DFT results

We ran HSE on Ti4AlN2S (space group P-6m2) (on the lattice of Ti4AlC2S) and found that its theoretical band-gap energy is 0.0 eV. When fluorite-type lutetium dihydride (space group Fm-3m) is calculated with vdW-DF2, the theoretical band-gap energy is 0.0 eV. In experiments on it, the band gap is 0 eV (a metal, no gap). We ran r²SCAN on YCa2SbO6 (space group R3) and found that its theoretical band-gap energy is 4.6 eV. We ran HSE on In2B2AsP3 (space group Pm) and found that its theoretical band-gap energy is 0.6 eV. When RbSi (rubidium silicide) (space group P3m1) is calculated with HSE06+D3(BJ), the theoretical band-gap energy is 0.0 eV. When Si5C3 (space group R3m) (+1% uniaxial strain along [0001]) is calculated with r²SCAN, the theoretical band-gap energy is 0.0 eV. We ran HSE on Cu2HgGeS2Se2 (space group Fmm2) and found that its theoretical band-gap energy is 0.9 eV. When Pb3CdSe4 (space group C2/m) is calculated with HSE, the theoretical band-gap energy is 1.2 eV. We ran GGA-PBEsol on ZrTi2VN4 (space group R3m) and found that its theoretical band-gap energy is 0.0 eV. We ran LC-ωPBE on Ga2SeTe2 (space group Imm2) (+3% biaxial strain in the (001) plane, other dimensions held) and found that its theoretical band-gap energy is 6.3 eV. In experiments on unstrained Ga2SeTe2 (defect zincblende with ordered vacancy planes, F-43m), the band gap is 1.22 eV (optical transmission and reflectance). We ran DD-RSH-CAM+SOC on RhAsS (space group P213) and found that its theoretical band-gap energy is 1.7 eV. When RhAsS (phase not stated) is measured, the band gap is 1.2 eV. We ran evGW0@r2SCAN on GaAl2As3 (space group C2221) and found that its theoretical band-gap energy is 1.9 eV.